{"compound": "BiNS2F6", "space_group": "#65", "method": "HSE06+D3", "remark": "doubtful", "effective mass of electrons [m₀]": 1.22}
{"compound": "Na2HgSnSSe3", "space_group": "Cm", "method": "rev-vdW-DF2", "effective mass of electrons [m₀]": 0.13}
{"compound": "P4S9", "space_group": "#14", "system": "under uniaxial strain of -1% in the [100] direction", "method": "r²SCAN+D3(BJ)", "remark": "doubtful: the k-points may have missed a band edge, or a crossing of bands", "effective mass of electrons [m₀]": 1.40}
{"compound": "CH4N2O", "space_group": "#18", "system": "under 2 GPa pressure", "method": "r²SCAN+D3(BJ)", "effective mass of electrons [m₀]": 1.62}
{"compound": "ZnTe", "space_group": "#181", "system": "(10-10)-plane biaxial strain: -3%, cell clamped out of plane", "method": "TASK", "effective mass of electrons [m₀]": 0.24, "experiment": "unstrained ZnTe (F-43m): electron mass = 0.13 m_e"}
{"compound": "AgHg2ScSe2S2", "space_group": "P1", "method": "r²SCAN", "effective mass of electrons [m₀]": 0.27}
{"compound": "PdSeBr", "space_group": "#12", "system": "in the PdSBr lattice", "method": "rev-vdW-DF2", "effective mass of electrons [m₀]": 0.37}
{"compound": "MgSc2SiN4", "space_group": "#121", "method": "TASK", "effective mass of electrons [m₀]": 0.85}
{"compound": "Ba2Sr4N3H3", "space_group": "#12", "system": "(010)-plane biaxial strain: +1.5%, cell clamped out of plane", "method": "HSE03", "effective mass of electrons [m₀]": 0.60}
{"compound": "MgY2O4", "space_group": "Cmce", "method": "LAK", "effective mass of electrons [m₀]": 1.10}
{"compound": "Ba2ZnO3", "space_group": "#164", "method": "GGA-PBEsol", "effective mass of electrons [m₀]": 0.34}
{"compound": "C6H5BrN2", "space_group": "#2", "system": "under 4 GPa pressure", "method": "LDA", "remark": "doubtful", "effective mass of electrons [m₀]": 1.75}
{"compound": "AlN", "system": "+3% shear deformation between [1-100] and [11-20]", "method": "HSE06", "effective mass of electrons [m₀]": 0.30}
{"compound": "In2Ga3N5", "space_group": "#160", "method": "BLYP", "effective mass of electrons [m₀]": 0.07}
{"compound": "Si5GeP8", "space_group": "#9", "method": "LDA", "effective mass of electrons [m₀]": 0.39}
{"compound": "In3Al2P3As2", "space_group": "#160", "system": "under 4 GPa pressure", "method": "r²SCAN", "effective mass of electrons [m₀]": 0.36}
{"compound": "Na2ZnSiTe4", "space_group": "I-4", "method": "r²SCAN", "effective mass of electrons [m₀]": 1.32}
{"compound": "C4H8Cl2N8Zn", "space_group": "#14", "system": "under 6 GPa pressure", "method": "r²SCAN+rVV10", "effective mass of electrons [m₀]": 1.92}
{"compound": "CsGeSb", "space_group": "P63mc", "method": "r²SCAN", "effective mass of electrons [m₀]": 0.25}
{"compound": "LiLa2FeO6", "space_group": "#148", "system": "under uniaxial strain of +0.75% in the [0001] direction", "method": "HISS", "remark": "not the ground state", "effective mass of electrons [m₀]": 1.48}
{"compound": "AsGaO3", "space_group": "#99", "method": "rev-vdW-DF2", "effective mass of electrons [m₀]": 0.32}
{"compound": "C6H4BrNO", "space_group": "#4", "system": "under 2 GPa pressure", "method": "r²SCAN+D4", "effective mass of electrons [m₀]": 4.86}
{"compound": "HfO2", "space_group": "Pmn21", "method": "TASK", "remark": "doubtful", "effective mass of electrons [m₀]": 1.14}
{"compound": "B-Ta2O5", "space_group": "#15", "system": "under uniaxial strain of -4.5% in the [100] direction", "method": "HSE06", "effective mass of electrons [m₀]": 1.25}